Q: What does r²SCAN give for HfB12 in #225?
A: The pressure shift rate of the highest-frequency vibrational mode is 5.5 cm-1/GPa, the mode Grüneisen parameter γ(ω_max) is 1.20, the lowest mode gamma of vibrations at 50 cm-1 or higher is -0.65 and the bulk modulus (K) is 242 GPa.

Q: What does r²SCAN give for B-Nb2O5 in #15?
A: The pressure shift rate of the highest-frequency vibrational mode is 2.3 cm-1/GPa, the mode Grüneisen parameter γ(ω_max) is 0.27, the lowest mode gamma of vibrations at 50 cm-1 or higher is -0.84 and the bulk modulus (K) is 111 GPa.

Task: estimate the r²SCAN result for Sc2S3 in #12.
Answer: pressure shift rate of the highest-frequency vibrational mode 3.8 cm-1/GPa, mode Grüneisen parameter γ(ω_max) 0.65, lowest mode gamma of vibrations at 50 cm-1 or higher 0.54 and bulk modulus (K) 61 GPa

Task: estimate the r2SCAN+U result for Mg2TaMoO6 in #146.
Answer: pressure shift rate of the highest-frequency vibrational mode 3.8 cm-1/GPa, mode Grüneisen parameter γ(ω_max) 0.88, lowest mode gamma of vibrations at 50 cm-1 or higher 0.76 and bulk modulus (K) 183 GPa

Q: What does r²SCAN give for AgCu3F6 in #12?
A: The pressure shift rate of the highest-frequency vibrational mode is 11.0 cm-1/GPa, the mode Grüneisen parameter γ(ω_max) is 1.11, the lowest mode gamma of vibrations at 50 cm-1 or higher is -1.5 and the bulk modulus (K) is 49 GPa.

Task: estimate the r2SCAN+rVV10 result for Cs2CuBr4 in #62.
Answer: pressure shift rate of the highest-frequency vibrational mode 7.7 cm-1/GPa, mode Grüneisen parameter γ(ω_max) 0.49, lowest mode gamma of vibrations at 50 cm-1 or higher 0.2 and bulk modulus (K) 15 GPa

Task: estimate the r²SCAN result for PdSn4 in #68.
Answer: pressure shift rate of the highest-frequency vibrational mode 5.4 cm-1/GPa, mode Grüneisen parameter γ(ω_max) 2.20, lowest mode gamma of vibrations at 50 cm-1 or higher 1.0 and bulk modulus (K) 65 GPa
Measurements on it find a bulk modulus of 89 GPa (powder).

Q: What does r2SCAN+rVV10 give for As2S5 in Fdd2?
A: The pressure shift rate of the highest-frequency vibrational mode is 2.9 cm-1/GPa, the mode Grüneisen parameter γ(ω_max) is 0.05, the lowest mode gamma of vibrations at 50 cm-1 or higher is -0.3 and the bulk modulus (K) is 9.5 GPa.

Q: What does r2SCAN+rVV10 give for Ba3B2S6 in C2/c?
A: The pressure shift rate of the highest-frequency vibrational mode is 6.2 cm-1/GPa, the mode Grüneisen parameter γ(ω_max) is 0.26, the lowest mode gamma of vibrations at 50 cm-1 or higher is -0.3 and the bulk modulus (K) is 37 GPa.

Task: estimate the r2SCAN+rVV10 result for chalcopyrite InAlAs2 in I-42d.
Answer: pressure shift rate of the highest-frequency vibrational mode 7.2 cm-1/GPa, mode Grüneisen parameter γ(ω_max) 1.38, lowest mode gamma of vibrations at 50 cm-1 or higher -1.5 and bulk modulus (K) 69 GPa

Task: estimate the r²SCAN result for HfVGe in P4/nmm.
Answer: pressure shift rate of the highest-frequency vibrational mode 3.0 cm-1/GPa, mode Grüneisen parameter γ(ω_max) 1.36, lowest mode gamma of vibrations at 50 cm-1 or higher 1.2 and bulk modulus (K) 145 GPa

Task: estimate the r2SCAN+rVV10 result for V3Te2 in #139.
Answer: pressure shift rate of the highest-frequency vibrational mode 7.1 cm-1/GPa, mode Grüneisen parameter γ(ω_max) 0.98, lowest mode gamma of vibrations at 50 cm-1 or higher 0.27 and bulk modulus (K) 41 GPa

Task: estimate the r2SCAN+U result for SmMnO3 in Pnma.
Answer: pressure shift rate of the highest-frequency vibrational mode 4.0 cm-1/GPa, mode Grüneisen parameter γ(ω_max) 1.03, lowest mode gamma of vibrations at 50 cm-1 or higher -0.99 and bulk modulus (K) 159 GPa
In experiments on it, the bulk modulus is 149 GPa (orthorhombic perovskite, 300 K, synchrotron powder XRD in diamond anvil cell).

Q: What does r²SCAN give for Gd2MoO6 in I41/acd?
A: The pressure shift rate of the highest-frequency vibrational mode is 2.2 cm-1/GPa, the mode Grüneisen parameter γ(ω_max) is 0.29, the lowest mode gamma of vibrations at 50 cm-1 or higher is -1.0 and the bulk modulus (K) is 119 GPa.

Q: What does r²SCAN give for BaAu3Ge in #129?
A: The pressure shift rate of the highest-frequency vibrational mode is 6.2 cm-1/GPa, the mode Grüneisen parameter γ(ω_max) is 2.21, the lowest mode gamma of vibrations at 50 cm-1 or higher is 1.1 and the bulk modulus (K) is 73 GPa.

Task: estimate the r2SCAN+rVV10 result for BaAl2S4 in #66.
Answer: pressure shift rate of the highest-frequency vibrational mode 6.6 cm-1/GPa, mode Grüneisen parameter γ(ω_max) 0.48, lowest mode gamma of vibrations at 50 cm-1 or higher 0.12 and bulk modulus (K) 38 GPa

Task: estimate the r²SCAN result for NbCoP in Pnma.
Answer: pressure shift rate of the highest-frequency vibrational mode 2.6 cm-1/GPa, mode Grüneisen parameter γ(ω_max) 1.54, lowest mode gamma of vibrations at 50 cm-1 or higher 1.1 and bulk modulus (K) 246 GPa

Task: estimate the r²SCAN result for stannite Cu2HgGeS4 in #121.
Answer: pressure shift rate of the highest-frequency vibrational mode 7.5 cm-1/GPa, mode Grüneisen parameter γ(ω_max) 1.53, lowest mode gamma of vibrations at 50 cm-1 or higher 0.8 and bulk modulus (K) 77 GPa

Q: What does r²SCAN give for bixbyite Lu2O3?
A: The pressure shift rate of the highest-frequency vibrational mode is 5.0 cm-1/GPa, the mode Grüneisen parameter γ(ω_max) is 1.34, the lowest mode gamma of vibrations at 50 cm-1 or higher is -0.8 and the bulk modulus (K) is 164 GPa.
Experimentally, it has a bulk modulus of 144 GPa (powder, equation of state).

Q: What does r²SCAN give for YIrSn in #62?
A: The pressure shift rate of the highest-frequency vibrational mode is 3.1 cm-1/GPa, the mode Grüneisen parameter γ(ω_max) is 1.98, the lowest mode gamma of vibrations at 50 cm-1 or higher is 0.8 and the bulk modulus (K) is 126 GPa.

Task: estimate the r²SCAN result for L12 Pt3Zn in Pm-3m.
Answer: pressure shift rate of the highest-frequency vibrational mode 2.2 cm-1/GPa, mode Grüneisen parameter γ(ω_max) 2.63, lowest mode gamma of vibrations at 50 cm-1 or higher 2.63 and bulk modulus (K) 236 GPa

Task: estimate the r²SCAN result for Ba2CaWO6 in #12.
Answer: pressure shift rate of the highest-frequency vibrational mode 6.4 cm-1/GPa, mode Grüneisen parameter γ(ω_max) 0.95, lowest mode gamma of vibrations at 50 cm-1 or higher 0.17 and bulk modulus (K) 124 GPa

Q: What does r²SCAN give for monoclinic double perovskite Sr2YNbO6?
A: The pressure shift rate of the highest-frequency vibrational mode is 5.6 cm-1/GPa, the mode Grüneisen parameter γ(ω_max) is 1.06, the lowest mode gamma of vibrations at 50 cm-1 or higher is 0.36 and the bulk modulus (K) is 148 GPa.

Q: What does r²SCAN give for Rb3TiF7 in #127?
A: The pressure shift rate of the highest-frequency vibrational mode is 7.3 cm-1/GPa, the mode Grüneisen parameter γ(ω_max) is 0.33, the lowest mode gamma of vibrations at 50 cm-1 or higher is 0.18 and the bulk modulus (K) is 29 GPa.